First-principles data

WNb7 (space group I4/mmm, no. 139); PBEsol+DMFT; largest lasting moment of a d shell in the paramagnet: 0.136 μB; largest instantaneous moment of a d shell: 1.738 μB; mass enhancement of the quasiparticles: 1.097
CuLaS2 (space group P63/mmc, no. 194); HSE; volume: 29.6 Å³ per atom; vs measured: CuLaS2 (P21/c): volume = 20.86 Å³/atom (diffraction)
Ti5GeSi2 (space group I4/mcm, no. 140); GGA-PBEsol; density of states within about 0.4 eV of the Fermi level: 1.001 states/eV per atom
Al7P2As4Sb (space group R3m), at 4 GPa; GGA-PBEsol; volume: 21.9 Å³ per atom
NiCo3Fe3 (space group Fmm2, no. 42); MACE-MPA-0 (machine-learned potential); lowest optical phonon at the zone centre (negative if imaginary): 23.07 cm⁻¹
ScNiCuAl (space group P-3m1); DFT-LDA; density of states within about 0.2 eV of the Fermi level: 0.627 states/eV per atom
ZnCu2Si2 (space group C2/m, no. 12), -1% biaxial strain in the (001) plane; HSEsol; volume: 14.2 Å³ per atom
Ru4W (space group I4/m, no. 87); HSE12s; bulk modulus: 358 GPa
AlGa3O6 (space group R3), +3% biaxial strain in the (0001) plane, other dimensions held; DFT-LDA; hole mass (harmonic mean over directions): 1.590 m_e
Ru3ZrN4 (space group Cmmm, no. 65); GGA-PBEsol; density of states within about 0.2 eV of the Fermi level: 0.917 states/eV per atom
Pb4HgSe4Te (space group I4mm, no. 107); PET-OMat-S (machine-learned potential); formation energy: -0.41 eV per atom
Mo2WS2Se2Te2 (space group P3m1, no. 156), P3m1 order with 4% unlike pairs; PET-OMat-S (machine-learned potential) (remark: doubtful: it includes the strain energy of another functional's geometry); energy relative to the P3m1 order with 0% unlike pairs: -2.780 meV/atom
Sn2Pd3Ni5Sr4Ge6 (space group Fmm2, no. 42), on the lattice of Sr4Pd3Au5Sn2Ge6; GGA-PBEsol; calculated band gap: 0.00 eV
HgAgRbSe2 (space group I-4m2, no. 119); r²SCAN; formation energy: -0.60 eV per atom
Sn2ZnMgO6 (space group R3, no. 146); MACE-MPA-0 (machine-learned potential); bulk modulus: 167 GPa
Hg3PbTe4 (space group Amm2, no. 38); MS2 (remark: doubtful: it includes the strain energy of another functional's geometry); formation energy: -0.10 eV per atom